Computed values

tetragonal Si$_3$Sn (P-4m2), (001) plane strained biaxially by +1.6%, remaining dimensions unchanged
functional: HSE06@PBE
calculated bandgap energy: 0.91 eV

anatase-type SnO2 (I41/amd), -2% uniaxial strain along [110]
functional: GGA-PBEsol
cell volume per atom: 13.7 Å³ per atom
lab value: unstrained SnO2 (P42/mnm): volume = 11.97 Å³/atom (diffraction)

cubic BaF$_2$ (Fm-3m), constrained to the SrF$_2$ lattice
functional: GGA-PBE
avg. NN distance r$_{NN}$: 2.536 Å
mean distance d$_{avg}$ of the 8 nearest atoms from the Ba site: 2.536 Å

hexagonal YRu$_3$SnSi (P-6m2), (0001) in-plane biaxial strain of +3.6%
functional: GGA-PBE
a: 5.874 Å
cell parameter along the c axis: 3.779 Å
density: 7.926 g cm⁻³
avg. NN distance r$_{NN}$: 2.641 Å
shortest Ru nearest-neighbour distance: 2.458 Å
largest Ru–ligand distance in the first coordination shell: 3.150 Å

cubic Hf$_3$NbO$_8$ (Pm-3m), at p = 3 GPa
functional: GGA-PBEsol
a: 5.004 Å
density: 10.02 g cm⁻³
avg. NN distance r$_{NN}$: 2.158 Å
shortest O nearest-neighbour distance: 2.154 Å
largest O–ligand distance in the first coordination shell: 2.171 Å
volume strain ε$_V$: -1.062 %

rhombohedral Nb$_4$ZrN$_5$ (R-3m)
functional: r²SCAN
remark: doubtful: it includes the strain energy of another functional's geometry
E$_f$: -1.32 eV/atom

Sr2Mn2O5 (P4/mmm), spins ferromagnetic
functional: GGA-PBE
net magnetization: 0.80 Bohr magnetons per atom

ZnSeO4 (P2/c)
functional: GGA-PBE
cell volume per atom: 10.6 Å³ per atom

tetragonal Cd$_2$SnSe$_2$Te (I4/mmm)
functional: GGA-PBE
E$_f$: -0.38 eV/atom

hexagonal HfSiO$_4$ (P-6m2), (0001) in-plane biaxial strain of -1.5%
functional: GGA-PBEsol
harmonic mean of the directional hole effective masses: 1.923 m₀
energy relative to the unstrained structure: 4.650 meV atom⁻¹
average in-plane normal stress (+ tensile, − compressive): -2.035 GPa

rhombohedral Hf$_2$CP (R-3m)
functional: GGA-PBEsol
cell volume per atom: 14.8 Å³ per atom

trigonal Cu$_2$CdSnO$_4$ (P-3m1), (0001) in-plane biaxial strain of +3.6%
functional: PET-OMat-S (machine-learned potential)
cell volume per atom: 15.8 Å³ per atom

rhombohedral Pb$_2$CGe (R3m)
functional: GGA-PBE
density of states at the Fermi level: 0.294 states/eV per atom
Voigt–Reuss–Hill shear modulus: 20.68 GPa
VRH Young's modulus: 54.15 GPa
elastic constant C$_{11}$: 74.99 GPa
elastic constant C$_{12}$: 34.64 GPa
elastic constant C$_{13}$: 29.74 GPa

monoclinic BaSb$_2$ (P2$_1$/m), (001) in-plane biaxial strain of +1.5%
functional: LDA
density of states within about 0.2 eV of the Fermi energy: 0.186 states/eV per atom
energy relative to the unstrained structure: 2.534 meV atom⁻¹
average in-plane normal stress (+ tensile, − compressive): 0.875 GPa

β-Si$_3$N$_4$, relaxed from P63
functional: WC
E − E(P63/m): 0.00 meV atom⁻¹

cubic AlLa (Pm-3m)
functional: r2SCAN+SOC
cell volume per atom: 27.7 Å³ per atom

rhombohedral CrNiTe$_2$ (R3m)
functional: BLYP
remark: doubtful
cell volume per atom: 28.4 Å³ per atom

rhombohedral GaBAs$_2$ (R3m)
functional: GGA-PBEsol
density: 5.335 g cm⁻³
avg. NN distance r$_{NN}$: 2.170 Å
a: 3.677 Å
cell parameter along the c axis: 18.38 Å
average first-shell bond length around the As site: 2.229 Å

orthorhombic SiPCl (Ima2)
functional: GW (G0W0 from PBE)
calculated bandgap energy: 2.71 eV

cubic CaCo$_2$Se$_4$ (Fd-3m)
functional: PBEsol+U
cell volume per atom: 21.6 Å³ per atom

tetragonal BaPbSn$_2$O$_6$ (P4/mmm)
functional: WC
electron effective mass: 0.18 m₀

Ru$_{2}$CeSi$_{2}$ (I4/mmm)
functional: GGA-PBEsol
remark: without LO-TO splitting
highest phonon wavenumber at q = 0 (without LO–TO splitting): 396 1/cm

orthorhombic NaInSTe (Pmm2)
functional: PET-OMAD-S (machine-learned potential)
E$_f$: -0.53 eV/atom

trigonal W$_2$HfS$_6$ (P3m1)
functional: PBE+D3(BJ)
density: 7.404 g cm⁻³
avg. NN distance r$_{NN}$: 2.451 Å
a: 3.264 Å
cell parameter along the c axis: 17.95 Å
mean distance d$_{avg}$ of the 6 nearest atoms from the Hf site: 2.493 Å

InBr, sheet
functional: HSE06@PBE
calculated bandgap energy: 3.07 eV

cubic SrHfO3 (Pm-3m), at 8 GPa
functional: rSCAN
remark: without LO-TO splitting
highest phonon wavenumber at q = 0 (without LO–TO splitting): 659 1/cm

orthorhombic Ag$_3$Cu$_2$NiPb$_2$ (Amm2), constrained to the Ag$_3$Cu$_2$NiSn$_2$ lattice
functional: GGA-PBEsol
density of states within about 0.2 eV of the Fermi energy: 0.375 states/eV per atom

m-Li$_2$ZrO$_3$, (001) in-plane biaxial strain of +3%
functional: GGA-PBE
remark: doubtful
harmonic mean of the directional hole effective masses: 1.542 m₀

cubic Ta$_3$Ag (Pm-3m)
functional: PET-OMat-S (machine-learned potential)
remark: without LO-TO splitting
highest phonon wavenumber at q = 0 (without LO–TO splitting): 177 1/cm

Cr3Fe3Ge2 (Amm2), +4.5% shear strain between [100] and [010]
functional: GGA-PBEsol
avg. NN distance r$_{NN}$: 2.463 Å
shortest Cr nearest-neighbour distance: 2.434 Å
largest Cr–ligand distance in the first coordination shell: 2.662 Å

cubic TaAg$_3$ (Pm-3m), ε_[111] = -1.5%, uniaxial
functional: PET-OMat-S (machine-learned potential)
energy relative to the unstrained structure: 1.350 meV atom⁻¹
σ$_{uniaxial}$ (tensile > 0): -1.449 GPa

orthorhombic Mn$_2$FeCo (Pmm2), +2% strain along the [001] axis, no transverse cell relaxation
functional: GGA-PBE
remark: doubtful
avg. NN distance r$_{NN}$: 2.430 Å
shortest Mn nearest-neighbour distance: 2.428 Å
largest Mn–ligand distance in the first coordination shell: 2.559 Å